First-principles data

GaAlAsP in Pm, no. 6, -3% axial strain in the [010] direction by PET-MAD-S 1.6 (machine-learned potential) => E_strained − E_unstrained 7.182 meV/atom, σ_uniaxial (tensile > 0) -3.655 GPa
Sc2Al3BN6 in P3m1 by PBE0 => theoretical Eg 4.33 eV
Sr2MnFeO6 in P4/mmm, no. 123 by DFT-PBEsol => unit cell dimension a 3.793 Å, cell length c 7.597 Å, D_calc 5.804 g/cm^3, mean nearest-neighbor separation 2.052 Å
CaMgAsI in Pmm2, no. 25, +3% (001) biaxial strain by PBE+D3(BJ) (remark: without LO-TO splitting) => ω_max(Γ) 333 1/cm
SnSe2, two-dimensional (2D) nanosheet, same cell size and shape as ZrSe2 by DFT-PBEsol => ionization potential 5.81 eV
LiBeAs in P4/nmm, no. 129 by DFT-r2SCAN => average volume per atom 14.6 Å3/atom; vs experiment: volume 14.57 Å³/atom (diffraction)
Si in Ia-3 by GFN1-xTB (tight binding) => average volume per atom 20.2 Å3/atom; vs experiment: volume 18.26 Å³/atom (diffraction)
InBNSb in P3m1 by DFT-PBEsol (remark: without LO-TO splitting) => ω_max(Γ) 852 1/cm
Fe3Co5 in Amm2 by DFT-PBEsol => maximum first-shell bond length around iron 2.517 Å
AlInGa2O6 in P-3m1, no. 164 by DFT-PBEsol => effective mass of electrons 0.23 mₑ
Fe2CoNi in P4/mmm, no. 123 by DFT (LDA) => net magnetization 1.93 μ_B/atom
LuSe in P63mc by DFT-PBE => DOS(EF) 1.424 states/eV per atom, Fermi velocity averaged over the Fermi surface 2.516 10⁵ m/s
PbZrO3 in Amm2, -3% biaxial strain in the (001) plane by HSE06@PBE => theoretical minimum vertical band gap 4.072 eV
YSbO4 in I41/amd, no. 141 by DFT-r2SCAN => D_calc 5.172 g/cm^3, mean nearest-neighbor separation 1.946 Å, unit cell dimension a 7.227 Å, cell length c 6.754 Å, average distance from the Sb site to its 4 nearest neighbors 1.878 Å
zinc-blende InP, -1.5% (001) biaxial strain by DFT (LDA) (remark: without LO-TO splitting) => ω_max(Γ) 315 1/cm; vs experiment: unstrained InP (zinc blende (B3), F-43m): highest zone-centre phonon 306.9 cm⁻¹ (confocal micro-Raman)
Zr3Si3N8 in R3, no. 146, +2.4% (0001) biaxial strain by PET-OMat-S (machine-learned potential) => average volume per atom 12.5 Å3/atom